In2Al2NP3 (space group Pmm2), -1.5% uniaxial strain along [010]; GFN1-xTB (tight binding) (remark: without LO-TO splitting); highest zone-center phonon 460 cm⁻¹
α-silver gallium oxide, +2% [11-20] uniaxial strain; DFT-PBEsol (remark: without LO-TO splitting); highest zone-center phonon 649 cm⁻¹; vs experiment: unstrained AgGaO2 (3-layer polytype, R-3m): highest zone-centre phonon 674 cm⁻¹ (powder, Raman)
ordered Hf0.75Ti0.25Ir (space group Imm2, No. 44), biaxially strained by -0.5% in the (100) plane; DFT-PBEsol (remark: without LO-TO splitting); highest zone-center phonon 239 cm⁻¹
LaCuIn2Si (space group Imm2, No. 44); hybrid DFT (HSE06) (remark: without LO-TO splitting); highest zone-center phonon 321 cm⁻¹
Mg3Cu3S4Te2 (space group P3m1), at 4 GPa; DFT (r2SCAN) (remark: without LO-TO splitting); highest zone-center phonon 434 cm⁻¹
Co4N (space group Pm-3m), +2.4% biaxial strain in the (001) plane; DFT (r2SCAN) (remark: without LO-TO splitting); highest zone-center phonon 744 cm⁻¹
vacancy-ordered double perovskite cesium zirconium bromide, in the Rb2ZrBr6 lattice; DFT (r2SCAN) (remark: without LO-TO splitting); highest zone-center phonon 228 cm⁻¹
La2NiC2 (space group I4/mmm, No. 139); HSE12 (remark: without LO-TO splitting); highest zone-center phonon 697 cm⁻¹
β-strontium cyanamide (space group R-3m, No. 166); DFT-PBEsol (remark: without LO-TO splitting); highest zone-center phonon 2045 cm⁻¹
Na2HgGeSe4 (space group I-42m, No. 121); PET-OMAD-S (machine-learned potential) (remark: without LO-TO splitting); highest zone-center phonon 264 cm⁻¹
NbVW (space group P-3m1), +3.6% shear strain between [0001] and [1-100]; SevenNet-0 (machine-learned potential) (remark: without LO-TO splitting); highest zone-center phonon 216 cm⁻¹
IrPd3Cu4 (space group P4/mmm, No. 123); DFT-PBEsol (remark: without LO-TO splitting); highest zone-center phonon 246 cm⁻¹